Calculated properties

| crystal | symmetry | case | method | remark | result | experimental value |
|---|---|---|---|---|---|---|
| Pb9Cd3SeS5Te6 | Cm | - | DFT (r2SCAN) | doubtful | electron effective mass 0.20 electron masses | - |
| WMoO6 | P4mm | neutral O vacancy (next to 1 Mo), 32-atom cell | DFT (PBE) | doubtful | net spin moment of the cell 0.444 μB; largest spin moment on one atom 0.149 μB | - |
| ZnTiO3 (zinc metatitanate) | P-1 | Zn-site Mg (Mg_Zn), 1 in 6 | DFT (PBE) | doubtful: it includes the strain energy of another functional's geometry | substitution energy -2.73 eV | - |
| NaYAsBr | P4/mmm | - | DFT (PBEsol) | - | density of states within about 0.4 eV of the Fermi level 0.036 states/eV per atom | - |
| Ag4Te3 (10-11) | R-3m | 7.2 Å film | DFT (PBEsol) | - | density of states within about 0.2 eV of the Fermi level 0.461 states/eV per atom | - |
| HfTaSSe3 | Cm | 2D sheet, 1 layer | PBE+D3(BJ) | - | mean distance to the nearest neighbour 2.551 Å; height between the outermost atoms 3.291 Å; lattice constant a 3.548 Å; lattice constant b 6.167 Å | - |
| GeSi5 | I-4m2 | Si-site As (As_Si) (site 1 of 3), 1 in 25 | DFT (LDA) | doubtful: it includes the strain energy of another functional's geometry | substitution energy 0.42 eV | - |
| Co2PdNi | Pmmm | - | DFT (PBEsol) | - | lowest optical phonon at the zone centre (negative if imaginary) 127.8 cm⁻¹ | - |
| PbZnO2 | P21/m | (010) surface, 12.9 Å film | HSE06+D3(BJ) | doubtful: the cells may differ in a second way, such as a distortion that only some of them made, so their differences needn't come from the stated change | ionization energy 5.61 eV | - |
| ordered W0.5Mo0.5Te2 | Pmma | 2D sheet, 2 layers | vdW-DF | - | ionization energy 4.81 eV | - |
| TiSiC2 | P6_3mc | - | PET-OMAD-S (machine-learned potential) | - | volume 11.6 Å³ per atom | - |
| MgZn2O3 | P3m1 | Zn-site Ni (Ni_Zn) (site 1 of 2), 12.5% Ni | PW91 | - | calculated widest gap near the Fermi level 0.734 eV; calculated gap between filled and empty levels 0.000 eV | MgZn2O3 (alloy, P63mc): band gap = 3.99 eV (film, optical transmission) |